When Sr2ZnWO6 (P21/c) is measured, the volume is 12.52 Å³/atom (diffraction). double perovskite Sr₂ZnWO₆ in #14 was studied in PBE0, where its average volume per atom equals 12 Å3/atom. HfNI in #59 was studied in optB86b-vdW, where its E_f equals -1.5 eV atom⁻¹. W₂TeSe₃ in #194 was studied in the study of doping limits (r²SCAN+rVV10, against HSE06's band edges), where its depth of the n-type pinning level below the bottom of the conduction band equals -0.33 eV. CsOs₂As₂ in #139 was studied in r2SCAN, where its surface energy of the most stable facet and termination equals 0.33 J/m^2 and its electron work function for the energetically most favorable surface orientation and termination equals 0.91 eV.